DFT results

When Ruddlesden-Popper Ba2SnO4 (space group I4/mmm) is calculated with GGA-PBEsol (remark: without LO-TO splitting), the ω_max(Γ) is 605 cm-1.

We ran GW (G0W0 from PBE) on ZnO (space group F-43m) (+2% uniaxial strain along [001], other dimensions held) and found that its calculated minimum direct energy gap is 1.732 eV. Measurements on unstrained ZnO (zinc blende, F-43m) find a band gap of 3.27 eV.

We ran PBE+D3 on alpha-Li2O (-3% biaxial strain in the (001) plane) and found that its volume per atom is 8 Å³/atom. Experiment gives unstrained Li2O (Fm-3m) a volume of 8.18 Å³/atom (diffraction).

When cubic ZrN (at 7.5 GPa) is calculated with r2SCAN meta-GGA, the electron-phonon mass enhancement parameter λ is 0.797 and the average distance an electron travels between collisions at 300 K is 5.306 nm. Experiment gives ZrN (Fm-3m) at ambient pressure an electron–phonon coupling constant of 0.6266 (by McMillan's formula).

We ran GGA-PBEsol on Rb2PtSe2 (space group Immm) (on the lattice of Rb2PtS2) and found that its calculated band gap is 0.9 eV.

We ran PET-OMAD-S (machine-learned potential) on SrZnAsF (space group P4/nmm, #129) (remark: without LO-TO splitting) and found that its ω_max(Γ) is 285 cm-1.

We ran GGA-PBEsol on MoSiC2 (space group P-4m2, #115) and found that its θ_D from the mean sound velocity is 522.3 K.

We ran GGA-PBEsol on Pt6ZnSn (space group Fm-3m, #225) and found that its bulk modulus is 238 GPa.